First-principles data

formula & symmetry & system & functional & remark & theoretical band gap [eV] & experiment \\
\hline
InAl₃P₂Sb₂ & Cm & (001) plane strained biaxially by +2% & RS-DDH & - & 1.52 & - \\
CsAuZrF₆ & C2 & lattice fixed to that of CsInZrF₆ & WC & - & 1.82 & - \\
La₂Pt₂Mg & Immm & - & HSE06 & - & 0.00 & - \\
MgCdSi₂As₄ & I4̄ & under uniaxial strain of +2.4% in the [110] direction, other dimensions fixed & PBEsol & - & 0.92 & - \\
CaTiZnGa & F-43m & on the lattice of CaScZnGa & PBEsol+DMFT & - & 0.00 & - \\
MnCo2Sn & Fm-3m & -3% uniaxial strain along [110] & HSE06 & - & 0.00 & - \\
HfS₃ & P2₁/m & - & HSE06+D3 & - & 1.93 & band gap 1.95 eV \\
NiSi2 & Fm-3m & +0.75% biaxial strain in the (110) plane & HSE06 & - & 0.00 & - \\
FeRh2In & R-3m & - & HSE06 & not the ground state & 0.00 & - \\
CsScHgBr₆ & P312 & 1 GPa & evGW0@r2SCAN & - & 4.50 & - \\
Zn3Al & P-6m2 & - & HISS & - & 0.00 & - \\
TaTi₅C₆ & P3̄m1 & - & HSE06 & - & 0.00 & - \\
Pt2CuB & P-3m1 & on the lattice of Pt2AgB & HSE12s & doubtful: it relaxed to a cell whose proportions differ from the given one's by over 8% & 0.00 & - \\
CaSnSe2 & R-3m & - & MS-B86bl & - & 1.17 & - \\
Cd₂Ga₂S₅ & P3̄m1 & - & rVV10 & doubtful: the gap is so narrow that the bands may be crossed or inverted & 0.13 & - \\
ZnO & F4̄3m & under uniaxial strain of +4.5% in the [001] direction, other dimensions fixed & HSE12s & - & 2.66 & unstrained ZnO (zinc blende, F-43m): band gap 3.27 eV \\
Zr2PdCu3In2 & P-4m2 & - & PBEsol & - & 0.00 & - \\
HfSn₃SSe₇ & P3m1 & biaxially strained by +2.4% in the (0001) plane, cell otherwise fixed & B3LYP & - & 1.66 & - \\
CsKNaAu₃Bi₂ & R3m & - & HSE06 & - & 1.20 & - \\
Nb₅TaC₃N₃ & P3m1 & - & HSE06 & - & 0.00 & - \\
Zr2N & P42/mnm & - & HSE06 & - & 0.00 & - \\
CdHg₅Se₂Te₄ & Cm & 3 GPa & vdW-DF3-opt2 & - & 0.00 & - \\
LuAgO₂ & P6₃/mmc & - & HSE06 & - & 3.55 & - \\
Al₄NP₃ & Amm2 & - & HSE06 & - & 0.47 & - \\